Computed values

crystal	space group	system	method	remark	result	lab value
(101̄0) wurtzite GaAs surface	-	film thickness 7.0 Å	SevenNet-0 (machine-learned potential)	-	surface energy 0.46 J m⁻²	GaAs (zinc-blende, F-43m): surface energy = 0.86 J/m² ((110) face)
Mo	-	(001) thin film, approximately 11 Å thick, with Ta on the outermost Mo sites	PBEsol	-	mean distance to the closest neighbouring atom 2.692 Å; distance between the outermost atomic planes 9.296 Å; minimum distance d_min from a substitution site to any atom in the rest of the slab 2.680 Å	-
ordered Ga₀.₄Al₀.₆As	P1	neutral Ga vacancy (site 1 of 2), relative to the pure elements, supercell of 30 atoms	SevenNet-l3i5 (machine-learned potential)	-	energy of formation 2.28 eV	-
tungsten molybdenum carbide WMo₂C₃	P6̄m2	neutral C vacancy (next to 6 Mo), relative to the pure elements, supercell of 24 atoms	PBEsol	-	energy of formation 2.62 eV	-
orthorhombic PtSi	Pnma	(010) surface, 5.4 Å film	PBE	-	DOS near EF (about ±0.2 eV) 0.410 states/eV per atom	-
yttrium niobium oxide YNbO₄	P2₁	-	MACE-MPA-0 (machine-learned potential)	-	volume per atom 12.5 Å3/atom	YNbO4 (C2/c): volume = 12.22 Å³/atom (diffraction)
δ-TiH₂	Fm3̄m	Mn replacing Ti, sublattice concentration 1/8	r2SCAN	-	DOS near EF (about ±0.4 eV) 0.397 states/eV per atom; spin polarisation in the vicinity of the Fermi level -14.24 %; total magnetic moment per cell 3.398 μ_B; max. atomic spin moment ms 3.688 μ_B	-
chromium molybdenum nitride CrMoN₂	P6₃/mmc	-	PBE	doubtful	bulk elastic modulus 348 GPa	-
HfTiSe2Te2	P3m1	neutral Ti-on-Hf antisite, 24-atom cell	r2SCAN+rVV10	doubtful	DOS near EF (about ±0.4 eV) 0.262 states/eV per atom	-
Ge₃C	P3m1	Si replacing Ge (site 6 of 6), sublattice concentration 1/24	PBEsol	-	cell length a 3.599 Å; lattice parameter c 12.18 Å; mean distance between the dopant and its 4 nearest neighbours 2.330 Å; per-atom volume change ΔV/V0 -0.447 %	-
(100) ordered NbAs₀.₅P₀.₅ surface	Imm2	film thickness 10.0 Å	PBEsol	-	theoretical band gap 0.00 eV	-
beryllium zinc oxide BeZnO₂	I4̄2d	-	PET-OMAD-S (machine-learned potential)	-	volume per atom 9.0 Å3/atom	-
tin mercury selenide SnHgSe₂	Cm	2D form, 1 ML	PBE+D3(BJ)	-	average electron effective mass 0.38 m0	-
VSb2	I4/mcm	-	r2SCAN	-	theoretical band gap 0.00 eV	-
lanthanum selenide LaSe	-	(001) thin film, approximately 9 Å thick, with Sc on the outermost La sites	LDA+SOC	-	DOS near EF (about ±0.2 eV) 0.684 states/eV per atom	-
rhombohedral Sb	-	substitutional Sn dopant, +1.5% (0001) epitaxial strain, dopant fraction 1/32	PBEsol	-	energy of substitution 0.04 eV	-